## PbTiO2S (#25)
rev-vdW-DF2 results
lattice constant a: 3.744 Å
lattice constant b: 4.893 Å
lattice constant c: 4.468 Å
density: 6.473 g/cm³
mean distance to the nearest neighbour: 2.124 Å

## Ru3IrO8 (#65)
DFT (r2SCAN) results
lattice constant a: 6.343 Å
lattice constant b: 6.347 Å
lattice constant c: 6.264 Å
density: 8.210 g/cm³
mean distance to the nearest neighbour: 1.944 Å
shortest distance from O to its first shell of neighbours: 1.938 Å

## CsFePO4 (Pna21)
PBE+U results
lattice constant a: 9.532 Å
lattice constant b: 9.525 Å
lattice constant c: 5.570 Å

## mawbyite (H2PbFe2As2O10), -2% (100) biaxial strain
DFT (PBE) results
lattice constant a: 9.440 Å
lattice constant b: 6.131 Å
lattice constant c: 7.573 Å
density: 5.247 g/cm³
mean distance to the nearest neighbour: 1.620 Å
shortest distance from As to its first shell of neighbours: 1.689 Å
observed: H2PbFe2As2O10 (C2/m): a = 9.066, b = 6.286, c = 7.564 Å (X-ray structure refinement, on the paper's own axes); unstrained H2PbFe2As2O10 (carminite, Cccm): density = 5.46 g/cm³ (X-ray cell)

## K2WO4 (C2/m), at 6 GPa
DFT (PBEsol) results
lattice constant a: 11.92 Å
lattice constant b: 5.703 Å
lattice constant c: 6.892 Å
density: 4.952 g/cm³
mean distance to the nearest neighbour: 2.006 Å
shortest distance from O to its first shell of neighbours: 1.778 Å
observed: K2WO4 (C2/m): a = 12.39, b = 6.105, c = 7.56 Å (crystal structure determination, on the paper's own axes); K2WO4 (monoclinic, C2/m) at ambient pressure: density = 4.208 g/cm³

## Ga3AlAs3Sb (#8)
DFT (r2SCAN) results
lattice constant a: 13.58 Å
lattice constant b: 4.095 Å
lattice constant c: 7.093 Å
density: 4.980 g/cm³
mean distance to the nearest neighbour: 2.476 Å
β of the conventional cell: 100.0 °

## Co7GeSi (#156), at 3 GPa
DFT (PBE) results
lattice constant a: 3.951 Å
lattice constant c: 7.306 Å
density: 8.628 g/cm³
mean distance to the nearest neighbour: 2.359 Å
shortest distance from Co to its first shell of neighbours: 2.304 Å
longest distance from Co to its first shell of neighbours: 2.971 Å

## SnSi4C3Ge2 (P3m1)
rVV10 results
lattice constant a: 3.164 Å
lattice constant c: 17.72 Å
density: 4.456 g/cm³
mean distance to the nearest neighbour: 2.118 Å

## HfZr3O8 (#121)
DFT (PBEsol) results
lattice constant a: 5.063 Å
lattice constant c: 10.35 Å
density: 7.263 g/cm³
mean distance to the nearest neighbour: 2.069 Å
shortest distance from Zr to its first shell of neighbours: 2.072 Å
longest distance from Zr to its first shell of neighbours: 2.074 Å

## WMoS2Se2 (#156), -2% uniaxial deformation along [11-20]
PBE+D3(BJ) results
lattice constant a: 3.207 Å
lattice constant c: 24.92 Å
density: 7.598 g/cm³
mean distance to the nearest neighbour: 2.449 Å
shortest distance from Mo to its first shell of neighbours: 2.394 Å
longest distance from Mo to its first shell of neighbours: 2.529 Å

## CaPb2Zr3O9 (#38), -2% uniaxial deformation along [010]
DFT (PBEsol) results
lattice constant a: 12.36 Å
lattice constant b: 5.702 Å
lattice constant c: 6.055 Å
density: 6.788 g/cm³
mean distance to the nearest neighbour: 2.080 Å
shortest distance from Pb to its first shell of neighbours: 2.344 Å

## ZrHfGeN (#160), +3% uniaxial deformation along [0001]
DFT (PBEsol) results
lattice constant a: 3.206 Å
lattice constant c: 20.78 Å
density: 9.594 g/cm³
mean distance to the nearest neighbour: 2.384 Å
shortest distance from N to its first shell of neighbours: 2.197 Å
longest distance from N to its first shell of neighbours: 2.274 Å

## Be2ZnF6 (C222), +0.8% biaxial strain in the (001) plane
DFT (r2SCAN) results
lattice constant a: 5.040 Å
lattice constant b: 9.435 Å
lattice constant c: 5.646 Å
density: 2.442 g/cm³
mean distance to the nearest neighbour: 1.585 Å
shortest distance from Be to its first shell of neighbours: 1.544 Å

## NbWSe3Te (#156), -1.5% (0001) biaxial strain
PBE+D3(BJ) results
lattice constant a: 3.335 Å
lattice constant c: 13.08 Å
density: 8.453 g/cm³
mean distance to the nearest neighbour: 2.588 Å
shortest distance from W to its first shell of neighbours: 2.544 Å
longest distance from W to its first shell of neighbours: 2.547 Å

## Mo2S2SeTe (P3m1)
PBE+D3(BJ) results
lattice constant a: 3.262 Å
lattice constant c: 12.56 Å
density: 6.638 g/cm³
mean distance to the nearest neighbour: 2.479 Å

## In2GaAl3N6 (#8)
DFT (PBE) results
lattice constant a: 12.11 Å
lattice constant b: 3.273 Å
lattice constant c: 7.802 Å
density: 5.152 g/cm³
mean distance to the nearest neighbour: 1.955 Å
β of the conventional cell: 104.6 °